1. CuGeTe in Pmn2_1: HSE06 theoretical band-gap energy 0.00 eV
2. WN2 in Fd-3m, +1.2% biaxial strain in the (001) plane: HSE06 theoretical band-gap energy 1.29 eV
3. In4Ga2P3As3 in P3m1, at 4 GPa: PBEsol theoretical band-gap energy 0.21 eV
4. ordered Si0.5Ge0.5 in R-3m, under biaxial strain of -0.75% in the (0001) plane: GFN1-xTB (tight binding) (remark: doubtful: the gap is so narrow that the bands may be crossed or inverted) theoretical band-gap energy 0.13 eV; vs experiment: Si0.5Ge0.5 (alloy, amorphous): optical gap 1.43 eV (film, hydrogenated a-Si,Ge:H, about 50 at.% Ge, magnetron sputtered, Tauc plot)
5. Au2InZn3 in P-4m2: SOGGA theoretical band-gap energy 0.00 eV
6. BeCd4S5 in I-4, at 0.5 GPa: HISS+SOC theoretical band-gap energy 3.07 eV
7. half-Heusler LiMgP in F-43m: SCAN0 theoretical band-gap energy 3.08 eV; vs experiment: band gap 2.3 eV (cubic MgAgAs type (C1b, half-Heusler), powder, 300 K, UV-Vis diffuse reflectance)
8. CsLiZnO2 in P3m1: DD-r2SCANH theoretical band-gap energy 4.35 eV